DFT results

## ScInGa2Al2N6 [Cm], +1% biaxial strain in the (100) plane
DFT (PBEsol) results
average volume per atom: 12.3 Å³ per atom

## BaMgC$_{2}$O$_{6}$ [R-3c, no. 167], at 4 GPa
PET-OMAD-S (machine-learned potential) results
average volume per atom: 11.5 Å³ per atom
measured: BaMgC2O6 (R32) at ambient pressure: volume = 12.21 Å³/atom (diffraction)

## MgCd3Te4 [Cm], +1.2% biaxial strain in the (010) plane
PET-OMat-S (machine-learned potential) results
average volume per atom: 36.3 Å³ per atom

## α-BeSO$_{4}$, -1% uniaxial strain along [110]
MACE-MPA-0 (machine-learned potential) results
average volume per atom: 12.3 Å³ per atom
measured: unstrained BeSO4 (I-4): volume = 11.59 Å³/atom (diffraction)

## CSi$_{3}$ [P3m1, no. 156]
DFT (PBEsol) results
average volume per atom: 14.5 Å³ per atom

## GaAlAsSb [Pmm2]
PET-OMat-S+D3(BJ) (machine-learned potential) results
average volume per atom: 25.8 Å³ per atom

## Al3PAsSb [P3m1]
PET-MAD-S 1.6 (machine-learned potential) results
average volume per atom: 24.2 Å³ per atom

## Ni$_{3}$Cu$_{3}$Sn$_{2}$ [Pmm2, no. 25]
DFT (PBEsol) results
average volume per atom: 13.0 Å³ per atom